Simulation summary

rhombohedral AlCa2O6Ta (R-3, No. 148) by r2SCAN+D3(BJ)-ATM (remark: without LO-TO splitting) => highest phonon wavenumber at q = 0 (without LO–TO splitting) 876 1/cm
monoclinic PSrZn (C2/m, No. 12) by DFT-PBEsol (remark: without LO-TO splitting) => highest phonon wavenumber at q = 0 (without LO–TO splitting) 261 1/cm
tetragonal Ca2F7K3 (I4/mmm, No. 139) by r2SCAN+D3(BJ)-ATM (remark: without LO-TO splitting) => highest phonon wavenumber at q = 0 (without LO–TO splitting) 463 1/cm
tetragonal AgAuInPd (I-4m2, No. 119), -3.6% equibiaxial strain in (100), other strain components zero by SevenNet-0 (machine-learned potential) (remark: without LO-TO splitting) => highest phonon wavenumber at q = 0 (without LO–TO splitting) 171 1/cm
monoclinic Co3Ni2 (C2/m, No. 12) by DFT-r2SCAN (remark: without LO-TO splitting) => highest phonon wavenumber at q = 0 (without LO–TO splitting) 277 1/cm
trigonal Al2Cd2Se5 (P-3m1, No. 164) by SevenNet-l3i5+D3(BJ) (machine-learned potential) (remark: without LO-TO splitting) => highest phonon wavenumber at q = 0 (without LO–TO splitting) 452 1/cm
rhombohedral IGZO (R3m, No. 160), [11-20] axis strained uniaxially by -3% by DFT-r2SCAN (remark: without LO-TO splitting) => highest phonon wavenumber at q = 0 (without LO–TO splitting) 649 1/cm
BaSrMgMoO6 (F-43m) by AM05 (remark: without LO-TO splitting) => highest phonon wavenumber at q = 0 (without LO–TO splitting) 799 1/cm
monoclinic N6Zn (C2, No. 5) by DFT-PBEsol (remark: without LO-TO splitting) => highest phonon wavenumber at q = 0 (without LO–TO splitting) 2220 1/cm
rhombohedral Li2Ni3Si (R-3m, No. 166) by DFT-HSE06 (remark: without LO-TO splitting) => highest phonon wavenumber at q = 0 (without LO–TO splitting) 450 1/cm
tetragonal Si5Sn (I-4m2, No. 119), [110] axis strained uniaxially by +3.6% by DFT-PBEsol (remark: without LO-TO splitting) => highest phonon wavenumber at q = 0 (without LO–TO splitting) 461 1/cm
tetragonal BaGa2GeMn (P4/mmm, No. 123), biaxial ε_∥ = +1.2%, (100) plane by DFT-r2SCAN (remark: without LO-TO splitting) => highest phonon wavenumber at q = 0 (without LO–TO splitting) 312 1/cm
hexagonal AlInSc4 (P-6m2, No. 187), under +1.5% shear between [0001] and [1-100] by DFT-r2SCAN (remark: without LO-TO splitting) => highest phonon wavenumber at q = 0 (without LO–TO splitting) 286 1/cm
monoclinic yttrium orthoaluminate (P2_1/m, No. 11) by PET-OMAD-S (machine-learned potential) (remark: without LO-TO splitting) => highest phonon wavenumber at q = 0 (without LO–TO splitting) 758 1/cm
rhombohedral Cd3MgSeTe3 (R3m, No. 160) by GAM (remark: without LO-TO splitting) => highest phonon wavenumber at q = 0 (without LO–TO splitting) 235 1/cm
tetragonal PtTiZr2 (P4/mmm, No. 123) by PET-OMAD-S (machine-learned potential) (remark: without LO-TO splitting) => highest phonon wavenumber at q = 0 (without LO–TO splitting) 204 1/cm
rhombohedral Al4CoPt3 (R3, No. 146), under 4.5 GPa pressure by EAM (force field) (remark: without LO-TO splitting) => highest phonon wavenumber at q = 0 (without LO–TO splitting) 336 1/cm
In3BP3As (Amm2) by PET-MAD-S 1.6 (machine-learned potential) (remark: without LO-TO splitting) => highest phonon wavenumber at q = 0 (without LO–TO splitting) 585 1/cm
YPSe4 (P-1), at 0.5 GPa by r2SCAN+D3(BJ) (remark: without LO-TO splitting) => highest phonon wavenumber at q = 0 (without LO–TO splitting) 475 1/cm
monoclinic Be2Cd2HgS6Zn (Cm, No. 8), under +1.5% shear between [100] and [010] by DFT-PBEsol (remark: without LO-TO splitting) => highest phonon wavenumber at q = 0 (without LO–TO splitting) 599 1/cm
Li2ZrF6 (P-31m) by DFT-PBEsol (remark: without LO-TO splitting) => highest phonon wavenumber at q = 0 (without LO–TO splitting) 571 1/cm
monoclinic tellurium dioxide (C2/c, No. 15) by rev-vdW-DF2 (remark: without LO-TO splitting) => highest phonon wavenumber at q = 0 (without LO–TO splitting) 626 1/cm; vs experiment: TeO2 (alpha-TeO2 tetragonal, P41212): highest zone-centre phonon 784 cm⁻¹ (single crystal, polarized Raman)
rhombohedral InN2Sc (R-3m, No. 166), under 5 GPa pressure by DFT-PBEsol (remark: without LO-TO splitting) => highest phonon wavenumber at q = 0 (without LO–TO splitting) 599 1/cm
L12 Co3Ta (Pm-3m, No. 221), biaxial ε_∥ = +2.4%, (111) plane by DFT-r2SCAN (remark: without LO-TO splitting) => highest phonon wavenumber at q = 0 (without LO–TO splitting) 274 1/cm
filled beta-cristobalite-type CsTaN2 (Fd-3m) by DFT-r2SCAN (remark: without LO-TO splitting) => highest phonon wavenumber at q = 0 (without LO–TO splitting) 1124 1/cm
orthorhombic NbTaV (Imma, No. 74), under +4.5% shear between [100] and [001] by SevenNet-l3i5 (machine-learned potential) (remark: without LO-TO splitting) => highest phonon wavenumber at q = 0 (without LO–TO splitting) 288 1/cm
rhombohedral C2TaTi (R3m, No. 160) by DFT-PBEsol (remark: without LO-TO splitting) => highest phonon wavenumber at q = 0 (without LO–TO splitting) 721 1/cm
orthorhombic Rh5Ti (Cmmm, No. 65), under 10 GPa pressure by PET-MAD-S 1.6 (machine-learned potential) (remark: without LO-TO splitting) => highest phonon wavenumber at q = 0 (without LO–TO splitting) 268 1/cm
1T-tantalum disulfide, biaxial ε_∥ = -1.2%, (0001) plane by DFT (LDA) (remark: without LO-TO splitting) => highest phonon wavenumber at q = 0 (without LO–TO splitting) 388 1/cm; vs experiment: unstrained TaS2 (2H, P63/mmc): highest zone-centre phonon 404 cm⁻¹ (single crystal, 300 K, Raman spectroscopy)
monoclinic Ga3Si5Zr4 (Cm, No. 8) by DFT-r2SCAN (remark: without LO-TO splitting) => highest phonon wavenumber at q = 0 (without LO–TO splitting) 374 1/cm
La2CdCu (P4/mmm) by PET-OMat-S (machine-learned potential) (remark: without LO-TO splitting) => highest phonon wavenumber at q = 0 (without LO–TO splitting) 105 1/cm
cubic Al2CY6 (Fm-3m, No. 225) by DFT-PBEsol (remark: without LO-TO splitting) => highest phonon wavenumber at q = 0 (without LO–TO splitting) 452 1/cm